- RuPbO3 [#11], external pressure of 6 GPa: r2SCAN+D3(BJ) volume 12 Å³ per atom
- Al4In2CdLa [#123], uniaxially strained by -1.5% along [110]: DFT (r2SCAN) volume 23 Å³ per atom
- TaNaI6 [#12], -1% isotropic strain within the (010) plane: HSE06+D3 volume 40 Å³ per atom
- Pt4Y3As4 [#71]: DFT (r2SCAN) volume 20 Å³ per atom
- C2Br6Zn [#14], external pressure of 2 GPa: HSE06+D3 volume 26 Å³ per atom
- VMn [Imma]: PET-OMat-S (machine-learned potential) volume 12 Å³ per atom [experiment: VMn (Pm-3m): volume 12.19 Å³/atom (diffraction)]
- CoAl7MoNb2 [#8]: PET-OMat-S (machine-learned potential) volume 15 Å³ per atom
- B19 PdTi [#51], uniaxially strained by -2.4% along [100]: DFT (PBEsol) volume 15 Å³ per atom [experiment: unstrained PdTi (Pm-3m): volume 16.08 Å³/atom (diffraction)]
- Re4Cr3 [#139]: PET-OMat-S (machine-learned potential) volume 14 Å³ per atom
- Ge4S3Te [C2/m]: DFT (r2SCAN) volume 21 Å³ per atom
- Ba3IrO6 [Fm-3m]: DFT (r2SCAN) volume 17 Å³ per atom
- YLuSb [P4/nmm]: DFT (PBEsol) volume 26 Å³ per atom
- IrFe3 [#123]: DFT (LDA) volume 12 Å³ per atom
- PbTa2 [#139]: MS-B86bl volume 20 Å³ per atom
- CdPb3SSe3 [#99]: DFT (LDA) volume 25 Å³ per atom
- HgCd2MgS4 [#121]: DFT (PBEsol) volume 24 Å³ per atom
- Li4Sr2Ba [#71]: hybrid DFT (HSE06) (remark: doubtful: it relaxed to a cell whose proportions differ from the given one's by over 8%) volume 40 Å³ per atom
- C3H3BrN2O3 [P21/m]: HSE06+D3 volume 12 Å³ per atom
- cadmium oxide [#186]: DFT (r2SCAN) volume 17 Å³ per atom [experiment: CdO (Fm-3m): volume 12.95 Å³/atom (diffraction)]
- GaAlZn2Y [#25]: PET-OMat-S (machine-learned potential) volume 18 Å³ per atom
- BAl2Sb2As [#156]: WC volume 24 Å³ per atom
- beta-cristobalite-type germanium dioxide [#122]: hybrid DFT (HSE06) volume 17 Å³ per atom [experiment: GeO2 (P42/mnm): volume 9.26 Å³/atom (diffraction)]
- CaTiF6 [Fm-3m], -1% biaxial strain in the (001) plane: PET-MAD-S 1.6 (machine-learned potential) volume 17 Å³ per atom [experiment: unstrained CaTiF6 (R-3m): volume 16.99 Å³/atom (diffraction)]
- tungsten dinitride [#166]: DFT (PBEsol) volume 10 Å³ per atom